Calculated properties

orthorhombic CrB2O6 [Pnma] | DFT (r2SCAN) | average volume per atom 13 Å3/atom
K3GdI6 [C2] | r2SCAN+rVV10 | average volume per atom 47 Å3/atom
RuTaO4 [P-421m] | DFT (r2SCAN) | average volume per atom 11 Å3/atom
hexagonal Y2ZnSe4 [P6_3mc] | DFT (r2SCAN) | average volume per atom 27 Å3/atom
MgAuGa [P-62m] | DFT (r2SCAN) | average volume per atom 18 Å3/atom [measured: volume = 17.62 Å³/atom (296 K, diffraction)]
trigonal Ba24CuSb7(BO3)8 [P-3m1] | HSEsol | average volume per atom 24 Å3/atom
triclinic MnZn5In11AlSn6Sb24 [P1] | r2SCAN+rVV10 | average volume per atom 33 Å3/atom
trigonal RbSc2Hf5N8 [P-3m1] | DFT (r2SCAN) | average volume per atom 13 Å3/atom
orthorhombic Hf3Ir2CuInSb2 [Imm2] | DFT-PBEsol | average volume per atom 20 Å3/atom
Ti8Ir4PtAu3Zn2 [Cmmm] | DFT (r2SCAN) | average volume per atom 16 Å3/atom
tetragonal Ba2AcSF5 [P4/nmm] | SCAN | average volume per atom 20 Å3/atom
monoclinic CeBiHf6Si8O32 [Cm] | DFT (r2SCAN) | average volume per atom 11 Å3/atom
Li8Ag31AuF40 [P1] | DFT (r2SCAN) | average volume per atom 13 Å3/atom
orthorhombic Sr3PbGa8S16 [Fddd] | DFT (r2SCAN) | average volume per atom 24 Å3/atom
rhombohedral Th2N3H2 [R-3m] | r2SCAN+D4 | average volume per atom 14 Å3/atom
MgScTe2 [R-3m] | DFT (r2SCAN) | average volume per atom 26 Å3/atom
orthorhombic CsGaC9Te2 [Fmmm] | r2SCAN+rVV10 | average volume per atom 19 Å3/atom
rhombohedral K2Y3BO4N2 [R-3m] | DFT (r2SCAN) | average volume per atom 15 Å3/atom
orthorhombic ReFeB4 [Pmma] | DFT-PBEsol | average volume per atom 8 Å3/atom
trigonal Zn4Sb2O9 [P-3c1] | DFT (r2SCAN) | average volume per atom 11 Å3/atom
CoNi3Ge2Si2 [Pmn21] | DFT (r2SCAN) | average volume per atom 12 Å3/atom
Ni2Cu3Al3 [R-3m] | DFT (r2SCAN) | average volume per atom 12 Å3/atom
orthorhombic BaNdCdPSe2 [Cmcm] | DFT (r2SCAN) | average volume per atom 29 Å3/atom
monoclinic Ca2BeZn3P4 [C2/m] | DFT (r2SCAN) | average volume per atom 18 Å3/atom